First-principles data

Crystal; Space group; Case; experiment; Theory; Cell volume per atom [Å³/atom]
Sn6N6TeS2; P-31m; -; -; r²SCAN; 15.9
Fe3CoSi4 (iron cobalt silicide); R3, No. 146; under biaxial strain of +2.4% in the (0001) plane; -; MACE-MPA-0 (machine-learned potential); 11.0
Y2Ni4AlSi3 (yttrium nickel aluminum silicide); P-4m2, No. 115; -; -; PET-OMat-S (machine-learned potential); 15.2
C14H16N2Te6; P-1, No. 2; 4 GPa; -; PET-OMat-S+D3(BJ) (machine-learned potential); 11.0
RbKNaP; P63mc; -; -; HSE06; 32.5
ordered GeS0.8Se0.2; I4/m, No. 87; -; -; PET-OMat-S (machine-learned potential); 20.7
ErAgIn; P-62m; -; -; SevenNet-l3i5 (machine-learned potential); 24.1
tetrabromomethane; I-42m, No. 121; -; CBr4 (C2/c): volume 31.88 Å³/atom (diffraction); LDA; 25.6
Nb2TiN3 (niobium titanium nitride); Immm, No. 71; -; -; r²SCAN; 10.3
C12H12Cl4CuN2; P-1, No. 2; -; volume 11.58 Å³/atom (273 K, diffraction); r²SCAN+D3(BJ); 11.2
Ta-Co compound Ta3Co5; Cmmm, No. 65; 8 GPa; -; r²SCAN; 12.5
body-centered cubic vanadium metal; -; uniaxial strain ε = +1.5% along [111]; unstrained V (Im-3m): volume 13.94 Å³/atom (diffraction); MEAM (force field); 13.6
MgSc2N; P63/mmc; -; -; SevenNet-0 (machine-learned potential); 18.4
In4Ga3As6Sb; R3m, No. 160; -; -; r²SCAN; 26.9
perovskite zinc metagermanate; Pnma, No. 62; -; -; rigid-ion Morse (force field); 9.3
SrCaPd2CuGe3; P1, No. 1; uniaxial strain ε = +1% along [001]; -; HSE06; 20.5
Ag2CdGeSe3Te; Cm; -; -; MACE-MPA-0 (machine-learned potential); 28.9
Ti3Mo2C2N3; R3m, No. 160; 8 GPa; -; PET-OMat-S (machine-learned potential); 9.7
Co2Pt; Cm; -; -; LDA; 11.9
MgAg2GeSe4; P1, No. 1; -; -; r²SCAN; 25.9
ScPt2Cd; P4/mmm; -; -; r²SCAN; 17.2
K2OsBr6; Fm-3m; -1% uniaxial strain along [111]; unstrained K2OsBr6 (Fm-3m): volume 30.35 Å³/atom (diffraction); r²SCAN; 30.6
Ba4PtSI2; P2/m, No. 10; -; -; r²SCAN; 39.3
V4ZnAlC2 (vanadium zinc aluminum carbide); P-6m2, No. 187; uniaxial strain ε = +3% along [1-100]; -; r²SCAN; 12.0
CaBi2HfO6 (calcium bismuth hafnium oxide); P-6m2, No. 187; -; -; LDA; 15.0
NaAg3HfS4 (sodium silver hafnium sulfide); P-43m, No. 215; -; -; PET-MAD-S 1.6 (machine-learned potential); 25.6
Pb3Zn5S6Se2; P3m1, No. 156; -; -; PET-MAD-S 1.6 (machine-learned potential); 25.0
InGa4P4Sb; Imm2, No. 44; under biaxial strain of +1% in the (001) plane; -; PBEsol; 22.7
Zr-Rh-Co-Ni compound Zr2Rh4CoNi; Cmmm, No. 65; -; -; MACE-MPA-0 (machine-learned potential); 15.0
SnSi4C3Ge2; Imm2, No. 44; under biaxial strain of +0.5% in the (100) plane; -; GFN1-xTB (tight binding); 16.5
Ba3C (barium carbide); Cmme, No. 67; -; -; PBEsol; 37.6
Ta2Pb; I4/mmm; -; -; r²SCAN; 19.8